Calculated properties

formula & space group & theory & average volume per atom [A^3/atom] & measured \\
\hline
SmOI & #129 & HSE06+D3 & 23 & - \\
intermetallic MgCoAl2 & #63 & r²SCAN & 15 & - \\
W17O47 (tungsten oxide) & #10 & r2SCAN+U & 14 & volume 13.41 Å³/atom (diffraction) \\
NaTaSe2 & P63/mmc & r2SCAN+rVV10 & 20 & - \\
HgO2 & C2/m & HSE06 & 17 & HgO2 (Pbca): volume 14.62 Å³/atom (diffraction) \\
Hf3C2Sb & P63/mmc & r²SCAN & 16 & - \\
Ba(C2H2O4)(C2O4)·2H2O & C2/c & r²SCAN & 10 & - \\
SrAl2Sb2O7 & #155 & r2SCAN+rVV10 & 16 & - \\